compound  symmetry  system  functional  theoretical smallest direct gap [eV]  expt.
orthorhombic SrZrO3  Amm2  -  GGA-PBE  3.771  -
monoclinic ordered Hf0.5Ti0.5O2  P21  -2.25% biaxial strain parallel to (001)  GGA-PBE  2.722  -
AlN  Fm-3m  -  r2SCANh  7.165  AlN (F-43m): smallest direct gap 5.93 eV (film, spectroscopic ellipsometry)
trigonal MgCd2S2Se  P3m1  -2.4% (11-20) biaxial strain, out-of-plane dimension fixed  GGA-PBEsol  1.088  -